| Crystal | Space group | System | Theory | Remark | Result | expt. |
|---|---|---|---|---|---|---|
| wurtzite-derived zinc silicon nitride (100) | - | 7.9-Å-thick slab | GGA-PBEsol | - | calculated band gap 2.08 eV | - |
| CdZnS2 | P3m1 | (11-20) surface, 5.9 Å film | revPBE | - | calculated band gap 2.43 eV | - |
| orthorhombic indium metal (In) | Cmce, No. 64 | (001) facet, 10.1-Å-thick slab | GGA-PBE | doubtful: it includes the strain energy of another functional's geometry | surface energy 0.25 J/m2 | In (I4/mmm): mean surface energy = 0.63 J/m² (generally measured just below the melting point) |
| tetragonal ordered Cd0.5Zn0.5Te (110) | I-42d, No. 122 | 11.1-Å-thick slab | MS2 | - | ionization potential 5.32 eV | - |
| orthorhombic InGaAlAs3 | Imm2, No. 44 | - | TPSS | - | hole mass (harmonic mean over directions) 0.086 m_e | - |
| akimotoite (magnesium metasilicate) | - | - | PBE+D3(BJ) | - | formation energy -2.79 eV/atom | formation enthalpy = -1486.6 kJ/mol (ilmenite, 298 K) |
| rhombohedral ordered Ta0.5Nb0.5C | R-3m, No. 166 | - | r²SCAN | - | lattice constant a 3.161 Å; lattice constant c 15.51 Å | - |
| calcium disilicide (CaSi2) | - | thin (11-20)-oriented layer, film thickness ~8 Å | r²SCAN | - | work function 3.87 eV | - |
| beta-cristobalite SiO2 | I-42d | - | GLLB-SC | - | calculated smallest direct gap 10.23 eV | SiO2 (P42/mnm): optical gap = 8.75 eV (single crystal, 290 K, optical absorption threshold) |
| tetragonal NaCuSe | P4/nmm, No. 129 | - | r²SCAN | - | lattice constant a 4.049 Å; lattice constant c 6.810 Å | a = 4.1, c = 6.82 Å (diffraction) |
| MnP-type NiSi | Pnma | (001) surface, 11.0 Å film | r2SCAN+rVV10 | - | work function 4.54 eV | NiSi (Pnma): work function = 4.84 eV (approximate value) |
| tetragonal In3AsSb2 (100) | I-4m2, No. 119 | 4.5-Å-thick slab | LDA | - | electron affinity 4.19 eV | - |
| monoclinic ordered Ge1.5Si1.5N4 | Pm, No. 6 | neutral Ge vacancy (site 2 of 3), 28 atoms per supercell | GGA-PBEsol | - | net spin moment of the cell 4 μB; largest spin moment on one atom 0.639 μB | - |
| orthorhombic Ge5Si | Imm2, No. 44 | - | HSE | - | calculated smallest direct gap 1.286 eV | - |
| tetra-auricupride (AuCu) | - | (110) facet, 12.0-Å-thick slab | MACE-MPA-0 (machine-learned potential) | - | surface energy 1.00 J/m2 | - |
| HfSnO4 | Cmmm | (010) surface, 10.4 Å film | PET-OMat-S (machine-learned potential) | - | surface energy 1.25 J/m2 | - |